Computed values

Within SevenNet-l3i5 (machine-learned potential), Ga2CO [P3m1] is found to have a B_0 of 134 GPa.
When Pt (Fm-3m) is measured, the volume is 15.08 Å³/atom (diffraction). Within LDA, Pt [Fm-3m] is found to have an atomic volume of 14.7 Å³ per atom.